Computed values

compound  symmetry  system  method  remark  result  measured
silver aluminium oxide  No. 160  -  PBE  doubtful  directionally averaged hole effective mass (harmonic mean) 1.387 m_0  -
Co2Ni5  No. 71  -  MEAM (force field)  -  bulk elastic modulus 197 GPa  -
Fe3SSe2  No. 129  -1.6% biaxial strain parallel to (001)  rev-vdW-DF2  -  DOS within ~0.4 eV of EF 0.754 states/eV per atom; largest local magnetic moment (spin contribution) 0.001 μ_B; strain-induced change in total energy 5.299 meV atom⁻¹; mean in-plane stress σ∥ (positive = tensile) -2.855 GPa  -
Ga4Se3S  P3m1  -  LDA  -  atomic volume 23.0 A^3/atom  -
delta-niobium(III) nitride  -  -  PBE  -  DOS within ~0.2 eV of EF 0.525 states/eV per atom  -
Al3As2Sb  No. 156  -0.5% biaxial strain parallel to (0001)  PBEsol  -  lowest optical-branch frequency at the BZ center (negative for an imaginary mode) 35.11 cm-1  -
GaBNSb  No. 160  -  vdW-DF-C09  -  DOS within ~0.2 eV of EF 0.119 states/eV per atom  -
In2SeS  P-6m2  -  PBE+D3  -  CBM effective mass 0.09 m_0  -
PbMgSeTe  No. 160  at the lattice parameters of PbCdSeTe  PBEsol  -  average nearest-neighbour interatomic distance 2.936 Å; mean Mg-site bond distance (CN = 6) 2.910 Å  -
Ti3Ag5  No. 123  -  PBE  -  DOS within ~0.2 eV of EF 0.740 states/eV per atom; spin polarization near the Fermi level 5.97 %; largest local magnetic moment (spin contribution) 0.533 μ_B  -
TiSe  P63/mmc  -  SevenNet-l3i5 (machine-learned potential)  -  atomic volume 17.3 A^3/atom  volume = 17.06 Å³/atom (diffraction)
Li2TaNbO6  No. 83  -  MACE-MPA-0 (machine-learned potential)  -  lowest optical-branch frequency at the BZ center (negative for an imaginary mode) -229.1 cm-1  -
rutile tin(IV) oxide  -  under uniaxial strain of +1.6% in the [001] direction  MACE-MPA-0 (machine-learned potential)  -  lowest optical-branch frequency at the BZ center (negative for an imaginary mode) 114.7 cm-1  -
W2MoSi6  No. 21  +0.5% biaxial strain parallel to (001)  r2SCAN  -  atomic volume 13.4 A^3/atom  -
In2GaSb3  No. 156  -  PET-OMat-S (machine-learned potential)  without LO-TO splitting  top zone-centre optical mode 191 cm-1  -
rutile-type iridium(IV) oxide  -  -4.5% biaxial strain parallel to (001), zero out-of-plane strain  PBE  -  average nearest-neighbour interatomic distance 1.911 Å; minimum first-shell coordination distance d_min of Ir 1.911 Å; longest center-to-vertex distance in the Ir coordination polyhedron 1.969 Å  -
Fe4Co5Ni  P4/mmm  -  PET-OMat-S (machine-learned potential)  -  atomic volume 11.3 A^3/atom  -
gallium monoselenide  No. 194  +1% biaxial strain parallel to (11-20)  PBE  -  atomic volume 21.9 A^3/atom  unstrained GaSe (P-6m2): volume = 24.14 Å³/atom (diffraction)
ordered In0.75Al0.25N  No. 8  -0.75% biaxial strain parallel to (001)  PET-OMAD-S (machine-learned potential)  -  strain-induced change in total energy 1.123 meV atom⁻¹; mean in-plane stress σ∥ (positive = tensile) -1.716 GPa  -
dirhodium trisulfide  No. 167  under 6 GPa  HSE06@PBE  -  calculated lowest direct band-gap energy E_dir 1.321 eV  Rh2S3 (Pbcn) at ambient pressure: band gap = 0.8 eV (300 K, thermal activation)
BaAg2PAs  No. 107  -  LDA  -  DOS within ~0.2 eV of EF 0.359 states/eV per atom  -
Pb4SnSe5  No. 139  +3% biaxial strain parallel to (001)  PET-OMat-S (machine-learned potential)  -  atomic volume 31.2 A^3/atom  -
ordered Si0.5Ge0.5O2  No. 1  -  SevenNet-l3i5+D3(BJ) (machine-learned potential)  -  atomic volume 15.5 A^3/atom  -
ordered InAs0.5Sb0.5  No. 115  -  HSE06  -  calculated VBM–CBM gap 0.23 eV  InAs0.5Sb0.5 (alloy, zinc blende, F-43m): band gap = 0.11 eV (film, 5 K, magneto-infrared transmission)
Pb3Mg2S4Se  No. 160  -  MACE-MPA-0 (machine-learned potential)  without LO-TO splitting  top zone-centre optical mode 288 cm-1  -
AlBNP  No. 187  -  PET-OMAD-S+D3(BJ) (machine-learned potential)  -  atomic volume 13.7 A^3/atom  -
NaKCl2  P4/mmm  -  WC  -  atomic volume 26.8 A^3/atom  -
tungsten(IV) selenide  -  atomically thin sheet, uniaxially strained in-plane by +6%, normal to a shortest lattice vector, remaining dimensions unchanged  HSE06  -  calculated VBM–CBM gap 0.00 eV  -
Hf3ZrO8  P-4m2  -  SevenNet-0 (machine-learned potential)  without LO-TO splitting  top zone-centre optical mode 638 cm-1  -
SnSiO4  P63  -  MACE-MPA-0 (machine-learned potential)  -  E_f -2.19 eV per atom  -
monoclinic RhBi2  -  +1.5% biaxial strain parallel to (001)  r2SCAN  -  longest center-to-vertex distance in the Rh coordination polyhedron 2.802 Å; lattice strain perpendicular to the (001) planes -1.158 %  -
W4S3Se5  P3m1  -  AM05  -  calculated VBM–CBM gap 0.71 eV  -